SbS24I3 (R3m): calculated and measured properties

### Volume
| source | value | notes |
|---|---|---|
| r2SCAN+rVV10 | 27.54 Å³/atom | calculated |
| r2SCAN+D4 | 28.21 Å³/atom | calculated |
| expt. | 28.12 Å³/atom | diffraction |

### Band gap
| source | value | notes |
|---|---|---|
| hybrid DFT (HSE06) | 3.21 eV | calculated |
| r2SCAN+D4 | 2.54 eV | calculated |
| r2SCAN+rVV10 | 2.47 eV | calculated |
| expt. | 2.52 eV | - |